First-principles data

crystal & symmetry & functional & result & lab value \\
\hline
Cu$_{2}$TiSe$_{3}$ & P2$_{1}$/m, #11 & r²SCAN+rVV10 shifted to the HSE06 gap & theoretical absorption onset energy minus bandgap 0.05 eV; optical absorption edge at 10 μm⁻¹ (direct transitions only) 1.41 eV; direct absorption coefficient at 589 nm 16 per μm; ideal solar conversion efficiency of a 0.5 micron thick PV cell without phonon-assisted absorption 28.5 % & - \\
MoRh$_{5}$Ga$_{4}$ & P4/mmm, #123 & r²SCAN & volume 13.7 A^3/atom & - \\
K$_{3}$YU$_{2}$Te$_{6}$ & C2/m, #12 & r²SCAN+rVV10 & volume 36.4 A^3/atom & - \\
Li3USn2S6 & C2/m & r²SCAN & nearest-neighbour bond length d(Li–S) 2.60 Å; nearest-neighbour bond length d(U–S) 2.62 Å; nearest-neighbour bond length d(Sn–S) 2.86 Å & - \\
HfZn$_{2}$Si & P4/mmm, #123 & r²SCAN & interband contribution to ε$_{2}$ at 0.5 eV 27; interband contribution to ε$_{2}$ at 0.75 eV 19; interband contribution to ε$_{2}$ at 1 eV 15; interband contribution to ε$_{2}$ at 1.25 eV 13; interband contribution to ε$_{2}$ at 1.5 eV 12; interband contribution to ε$_{2}$ at 2 eV 20 & - \\
SrRhPdGe$_{2}$ & I$\bar{4}$m2, #119 & r²SCAN & electric field gradient (EFG) V$_{zz}$ at palladium nuclei 3.19 ×10²¹ V/m²; asymmetry parameter of the electric field gradient at Pd 0.00; magnitude of e²qQ/h at the Pd site 50.8 MHz; highest ν$_{NQR}$(Pd) 15.2 MHz; electric field gradient (EFG) V$_{zz}$ at germanium nuclei 5.98 ×10²¹ V/m²; asymmetry parameter of the electric field gradient at Ge 0.79 & - \\
rhombohedral CaC$_{6}$ & - & r²SCAN & bulk modulus 170 GPa & bulk modulus = 119 GPa (rhombohedral, 300 K, synchrotron x-ray diffraction in diamond-anvil cell) \\
K$_{2}$VBr$_{4}$ & Cmmm, #65 & r²SCAN+U+rVV10 shifted to the HSE06 gap & n$_{∞}$ 1.65; ε$_{∞}$ 2.71; n(589 nm) 1.67; long-wavelength Δn 0.023; birefringence at a wavelength of 589 nm 0.028; Abbe value 36 & - \\